Calculated properties

compound  symmetry  system  lab value  functional  remark  computed band gap [eV]
cadmium zinc tin oxide CdZnSn₂O₆  R3  strained +3.38% in shear between [11̄00] and [0001]  -  DFT-PBE  -  1.36
GaAlAsSb  P3m1  -1.6% uniaxial strain along [0001]  -  GW (G0W0 from PBE)  -  0.75
BaPbAsBr  Pmm2  -  -  GW (G0W0 from PBE)  -  0.94
intermetallic AuInSn₃  Cc  -0.5% [001] uniaxial strain  -  LAK  -  0.00
copper bismuth chloride CuBiCl₄  R3̄m  -  -  MS2  -  0.74
KNiF3  I4/mcm  -  KNiF3 (cubic perovskite, Pm-3m): band gap = 6.2 eV (approximate value)  DFT-HSE06  not the ground state  5.18
W4SeTe7  P3m1  -  -  revTPSS  -  0.60
2H-silicon carbide  P6₃mc  (101̄0)-plane biaxial strain: -1.2%  unstrained SiC (2H, P63mc): band gap = 3.2 eV  GW (G0W0 from PBE)  -  3.10
lanthanum yttrium aluminum oxide LaYAl₂O₆  P4/mmm  -  -  DFT-PBE  -  3.13
ordered Sn₀.₅Ge₀.₅Se  Cmc2₁  (100)-plane biaxial strain: +2.4%  -  HSE06@PBE  -  0.55
copper lanthanum niobium oxide CuLaNb₂O₇  I4̄m2  -  -  DFT-PBEsol  -  0.00
bismuth(III) phosphate  Cmcm  at a pressure of 12 GPa  BiPO4 (P21/c) at ambient pressure: band gap = 3.87 eV (powder, diffuse reflectance)  PW91  -  4.02
hafnium zirconium nitride Hf₅ZrN₆  P6̄m2  at a pressure of 4 GPa  -  DFT-r2SCAN  -  0.00
iron tantalum sulfide FeTaS₄  P6̄m2  (0001)-plane biaxial strain: +1.5%  -  WC  -  0.00
lutetium silver selenide LuAgSe₂  P2₁2₁2₁  uniaxial [100] strain of +2.4%, laterally clamped  -  HSE06@PBE  -  2.22
InBSb2  P-4m2  -  -  PBEsol+SOC  -  0.00